Calculated properties

YNbN₂O (space group Ima2) / MACE-MPA-0+D3(BJ) (machine-learned potential) / elastic Debye temperature: 486.5 K
MgLaNi₂Si₂(112̄0) (space group P3̄m1), d_slab = 6.1 Å / SevenNet-l3i5 (machine-learned potential) / surface energy: 1.17 J/m²
ZrRh (space group Cmcm) / DFT-PBEsol / elastic Debye temperature: 312.0 K [observed: ZrRh (phase not stated): Debye temperature 300 K (calorimetric)]
In₈Al₂As₈BiSb (space group Pm) / DFT-r2SCAN / volume: 29.0 Å³ per atom
Mo₂SSeTe₂, V_Mo⁰ (next to 1 S, 2 Se and 3 Te) in a sheet, 36-atom supercell, referenced to the pure elements / DFT-HSE06 / defect formation energy: 5.28 eV
Cu₃Nb₂O₈ (space group P1̄) / r2SCAN+D3(BJ) (remark: not the ground state) / net moment: 0.23 μB per atom
MgZrAu₆ (space group C2/m), Hf_Zr, on 1 of 4 sublattice sites / optPBE-vdW / density of states within about 0.4 eV of the Fermi level: 0.381 states/eV per atom
SiSn (space group C2), Sb substituting for Sn (site 3 of 5), 1 in 15 / DFT-PBEsol / calculated gap between filled and empty levels: 0.000 eV
CaPt₃B (space group P6̄m2), Nᵢ⁰, calculated in a cell of 30 atoms / mBEEF / density of states within about 0.4 eV of the Fermi level: 0.293 states/eV per atom
IrRhZnSi (space group F-43m), (110) surface, 4.2 Å film / BEEF-vdW (remark: doubtful: it includes the strain energy of another functional's geometry) / surface energy: 1.39 J/m²
SnGeS₂Se₂ (space group Cm) / SevenNet-0+D3(BJ) (machine-learned potential) (remark: without LO-TO splitting) / top optical phonon: 291 cm⁻¹
RhAgCu₅Al (space group Pmm2) / PET-OMAD-S (machine-learned potential) / volume: 12.6 Å³ per atom
In5Sn6 (space group C2/m), (110) surface, 10.8 Å film / SOGGA (remark: doubtful: it includes the strain energy of another functional's geometry) / surface energy: 0.47 J/m²
BaNi₂Si(112̄0) (space group R3̄m), d_slab = 12.0 Å / DFT (LDA) (remark: doubtful: it includes the strain energy of another functional's geometry) / surface energy: 1.52 J/m²
distrontium stannate (Sr₂SnO₄) (space group P4₂/ncm), Na_Sn, on 1 of 4 sublattice sites / r2SCAN+D3(BJ)-ATM / net spin moment of the cell: 3 μB / largest spin moment on one atom: 0.768 μB
PbSbO₂I (space group P2₁/m) / DFT-HSE06 / calculated band gap: 3.01 eV [observed: PbSbO2I (alloy, I4/mmm): band gap 2.48 eV (UV/Vis diffuse reflectance)]
ScFeIrRh (space group F4̄3m) / DFT-PBEsol / bulk modulus: 198 GPa
TbScGe, (001)-oriented slab, approximately 8 Å thick, with Lu on the outermost Tb sites / HSE12 / calculated band gap: 0.00 eV
TaPt₂SSe₅ (space group Cm), V_Ta⁰, 36-atom supercell, referenced to the pure elements / rVV10 / defect formation energy: 1.85 eV
Ir12SnGe3 (space group P-42m) / r2SCAN-L / density of states within about 0.4 eV of the Fermi level: 0.666 states/eV per atom
Na₂GaI₃ (space group C2/m), Cl_I (site 1 of 2), on 1 of 15 sublattice sites / DFT-HSE06 / lattice constant a: 7.971 Å / lattice constant b: 13.85 Å / lattice constant c: 4.596 Å / mean distance from the doped site to its 6 nearest neighbours: 3.037 Å / change in volume per atom: -1.982 %
NbSn₂S₃Se₃ (space group P3m1), Cl_Se (site 1 of 3), on 1 of 12 sublattice sites / r2SCAN+rVV10 (remark: doubtful: the average over energy may be far from the value at the Fermi level itself, and can even change the other way) / density of states within about 0.4 eV of the Fermi level: 0.205 states/eV per atom
Ba2AuP (space group Fm-3m), (110) surface, 11.0 Å film / DFT (LDA) / electron affinity: 2.84 eV
Rh₃PtGa₂ (space group P2/m), Ga_Pt⁰, 24-atom supercell, referenced to the pure elements / DFT-HSE06 (remark: doubtful: it includes the strain energy of another functional's geometry) / defect formation energy: -1.32 eV
Mg2SeI2 (space group P-3m1), sheet, 3 layers / HISS+SOC / calculated band gap: 3.50 eV
CsRbOsO₄ (space group I4̄), Ca_Rb, on 1 of 4 sublattice sites / DFT-PBEsol / net spin moment of the cell: 0.991 μB / largest spin moment on one atom: 0.100 μB
Cd₅ZnS₂Se₄ (space group Cm), As_Se (site 3 of 4), on 1 of 12 sublattice sites / PET-OMat-S (machine-learned potential) / substitution energy: 1.66 eV
YSc₄N₅ (space group C2/m), V_Sc⁰ (site 2 of 2), calculated in a cell of 30 atoms / PBE0 (remark: doubtful: the moment doesn't fit the electron count, so bands are partly filled on this k-mesh) / calculated widest gap near the Fermi level: 0.884 eV / calculated gap between filled and empty levels: 0.000 eV / net spin moment of the cell: 1.5 μB / largest spin moment on one atom: 0.450 μB
infinite-layer CaCuO₂, Rh_Cu, on 1 of 8 sublattice sites / DFT-r2SCAN / largest spin moment on one atom: 0.714 μB
Y₂P₂TeSe (space group P1̄) / PET-MAD-S 1.6 (machine-learned potential) / energy of formation: -1.45 eV per atom
MgZn₂N₂(101̄1) (space group P3̄m1), d_slab = 10.2 Å / r2SCAN+D3(BJ) / surface energy: 1.39 J/m²
Pt₂ZnGa₂(100) (space group P4/mbm), d_slab = 13.9 Å / HISS / density of states within about 0.2 eV of the Fermi level: 0.291 states/eV per atom